Computed values

crystal & space group & system & method & remark & theoretical lowest direct bandgap [eV] & lab value \\
\hline
InGaPSb & No. 25 & (100) surface plane, film thickness 6.3 Å & hybrid DFT (HSE06) & - & 0.796 & - \\
MgLaCuP2 & P3m1 & - & DFT (r2SCAN) & - & 1.437 & - \\
Sr2NF & - & (001) surface slab, around 13 angstroms thick, outermost fluorine swapped out for chlorine & HISS+SOC & - & 2.593 & - \\
BeZn3Se4 & No. 121 & (100) surface plane, film thickness 11.0 Å & HSEsol & - & 1.909 & - \\
SrCuSF & No. 129 & (100) surface plane, film thickness 17.5 Å & SG4 & - & 1.482 & bulk SrCuSF (P4/nmm): band gap 3.1 eV \\
Bi3InTe6 & No. 36 & - & hybrid DFT (HSE06) & - & 0.667 & - \\
CsKAgSb & Ama2 & (110) surface, 12.8 Å film & r²SCAN+D3(BJ) & doubtful: the gap is so narrow that the bands may be crossed or inverted & 0.096 & - \\
CdF2 & No. 136 & (110) surface plane, film thickness 7.2 Å & hybrid DFT (HSE06) & - & 4.750 & bulk CdF2 (Fm-3m): smallest direct gap 8.4 eV \\
In3Al2N4As & R3m & (11-20) surface, 3.5 Å film & hybrid DFT (HSE06) & - & 2.529 & - \\
AgGaS2 & Pna21 & (010) surface, 4.0 Å film & hybrid DFT (HSE06) & - & 3.556 & AgGaS2 (Pna21): band gap 2.7 eV (nanostructure, 295 K, optical absorption) \\
RbTlO & No. 12 & (110) surface plane, film thickness 10.6 Å & hybrid DFT (HSE06) & - & 2.370 & - \\
K2HfH6 & P-62m & (10-10) surface, 5.4 Å film & TASK & doubtful: the result may have an error that comes from the set-up or the analysis & 3.591 & - \\
TaTe4I & No. 2 & 2D slab, 1-layer & r²SCAN+D3(BJ) & - & 0.801 & - \\
K4CdBi2 & No. 166 & - & DFT (r2SCAN) & - & 0.775 & - \\
CaO4Cl2 & Ccce & sheet, 1 layer & HSE06+D3 & - & 4.963 & - \\
SrZnF4 & I41/a & (001) surface, 11.6 Å film & DFT (r2SCAN) & - & 5.680 & - \\